1. SrHOI [C2/m, monoclinic], on the lattice of SrHOBr: SevenNet-l3i5 (machine-learned potential) bulk elastic modulus 38 GPa
2. ZnH₁₂TeO₉ [R3, rhombohedral]: DFT-PBEsol (remark: doubtful) orientationally averaged effective hole mass (harmonic average) 2.874 m₀
3. beta-MgMoO₄, +4.5% uniaxial strain along [100], other dimensions held: DFT-PBEsol strain energy 11.03 meV per atom, axial stress under uniaxial loading (tensile positive) 6.032 GPa
4. NiAg2CuSn4 [C2/m]: DFT-PBEsol (remark: without LO-TO splitting) maximum zone-center phonon frequency (no LO-TO splitting) 213 cm⁻¹
5. BaAu₂GeS₂Se₂ [P2₁2₁2, orthorhombic]: DFT-PBEsol average electron effective mass 0.47 m₀
6. Zr2S [P63/mmc], at 5 GPa: DFT-r2SCAN a 3.397 Å, lattice parameter c 11.82 Å, ρ 6.032 g cm⁻³, average nearest-neighbour interatomic distance 2.624 Å, distance from sulfur to the closest atom in its first coordination shell 2.624 Å, longest S–X distance (X = first-shell neighbor) 2.624 Å
7. Cs₂Rb₂HgSb₂ [R3̄m, rhombohedral], +2% biaxial strain in the (0001) plane: DFT-r2SCAN V/N 54.6 Å3/atom
8. ZrMnIr [Imma, orthorhombic], +1.5% biaxial strain in the (001) plane, other dimensions held: DFT-r2SCAN density of states within about 0.2 eV of the Fermi energy 0.848 states/eV per atom, maximum local spin moment 3.148 Bohr magnetons
9. Ru2Al3 [I4/mmm], at 7.5 GPa: DFT (LDA) density of states within about 0.2 eV of the Fermi energy 0.257 states/eV per atom
10. Sc2Rh4GaAl [P4/mmm]: DFT-PBEsol density of states within about 0.2 eV of the Fermi energy 0.130 states/eV per atom, G_VRH 92.34 GPa, VRH Young's modulus 237.2 GPa, elastic stiffness constant C11 306.3 GPa, elastic stiffness constant C12 121.5 GPa, elastic stiffness constant C13 121.8 GPa
11. GaIn₅N₃Sb₃ [Pmm2, orthorhombic]: SevenNet-l3i5 (machine-learned potential) (remark: doubtful: it relaxed to a cell whose proportions differ from the given one's by over 8%) V/N 22.5 Å3/atom
12. GaS [P3̄m1, trigonal]: r²SCAN+D3(BJ) V/N 21.6 Å3/atom; vs experiment: GaS (P63/mmc): volume = 21.57 Å³/atom (diffraction)
13. SiC [P3m1], +2% biaxial strain in the (11-20) plane: DFT-HSE06 theoretical smallest direct gap 3.715 eV, orientationally averaged effective hole mass (harmonic average) 0.561 m₀; vs experiment: unstrained SiC (cubic, F-43m): smallest direct gap = 6.0 eV (300 K); unstrained SiC (phase not stated): hole mass = 1 m_e
14. Sc₂VAsO₈ [I4̄, tetragonal], +2% uniaxial strain along [001]: DFT-r2SCAN (remark: doubtful) orientationally averaged effective hole mass (harmonic average) 2.573 m₀
15. Ti₄N₃ [I4/mmm, tetragonal]: SevenNet-0 (machine-learned potential) V/N 10.9 Å3/atom
16. MnIr4Ge6 [I-42m], on the lattice of MnCo4Ge6: DFT-r2SCAN transverse elastic wave velocity in the polycrystal 2.677 km/s, elastic Debye temperature θ_D 369.8 K
17. double perovskite Ba₂YSbO₆ [Fm3̄m, cubic]: PET-OMAD-S (machine-learned potential) V/N 14.9 Å3/atom
18. KBe₂BO₃H₂ [R32, rhombohedral]: SevenNet-l3i5 (machine-learned potential) (remark: doubtful: it relaxed to a cell whose proportions differ from the given one's by over 8%) G_VRH 35.82 GPa, VRH Young's modulus 89.06 GPa, elastic stiffness constant C11 210.8 GPa, elastic stiffness constant C12 65.15 GPa, elastic stiffness constant C13 20.00 GPa, elastic stiffness constant C33 44.66 GPa
19. AlB2-type CrB₂: BEEF-vdW net spin moment 0.43 Bohr magnetons per atom
20. CsAg₃F₆ [Cmmm, orthorhombic]: DFT-r2SCAN ρ 5.418 g cm⁻³, average nearest-neighbour interatomic distance 2.200 Å, a 8.184 Å, lattice constant b 11.75 Å, mean distance d_avg of the 8 nearest atoms from the Cs site 2.980 Å
21. NaO₂Cl [C2/c, monoclinic]: DFT-PBEsol a 6.521 Å, lattice constant b 6.427 Å, lattice parameter c 6.435 Å, ρ 2.515 g cm⁻³, average nearest-neighbour interatomic distance 1.782 Å, lattice angle β of the conventional cell 117.7 deg; vs experiment: b = 6.442 Å (diffraction, on the paper's own axes), density = 2.468 g/cm³
22. CrPd₈ [I4/mmm, tetragonal], spins alternating (101) planes: DFT-r2SCAN net spin moment 0.00 Bohr magnetons per atom
23. Ti₈FeCo₃In₄ [P1, triclinic], at 8 GPa: DFT-HSE06 V/N 15.6 Å3/atom
24. Mn₂GeAl [P4/mmm, tetragonal]: DFT (LDA) orbital moment m_orb of the most strongly magnetic element 0.036 Bohr magnetons
25. Sb2S2Se [Immm]: MACE-MPA-0 (machine-learned potential) formation energy per atom -0.18 eV atom⁻¹
26. MnCuGa₂ [P4/mmm, tetragonal]: MS2 net spin moment 0.64 Bohr magnetons per atom
27. Ba₂Zr₂N₅ [P4/mmm, tetragonal], on the lattice of Ba2Zr2O5: DFT-r2SCAN average nearest-neighbour interatomic distance 2.249 Å, mean distance d_avg of the 2 nearest atoms from the N site 2.112 Å
28. ordered GeS₀.₂₅Se₀.₇₅ [Pm, monoclinic], +2% uniaxial strain along [010], other dimensions held: PBE0 theoretical smallest direct gap 2.488 eV
29. InAl₅Sb₆ [Pm, monoclinic], +1% biaxial strain in the (001) plane: mBJ (remark: doubtful: the result may have an error that comes from the set-up or the analysis) average electron effective mass 0.19 m₀
30. Mg₂C₃ [Pnnm, orthorhombic], +2% biaxial strain in the (001) plane: DFT-PBEsol (remark: doubtful) orientationally averaged effective hole mass (harmonic average) 1.228 m₀
31. AlGeP [P3m1]: DFT-r2SCAN a 3.917 Å, lattice parameter c 9.633 Å, ρ 3.388 g cm⁻³, average nearest-neighbour interatomic distance 2.378 Å
32. AgCa₂AlTe₄ [I4̄2m, tetragonal]: vdW-DF-cx (remark: doubtful: it includes the strain energy of another functional's geometry) formation energy per atom -0.77 eV atom⁻¹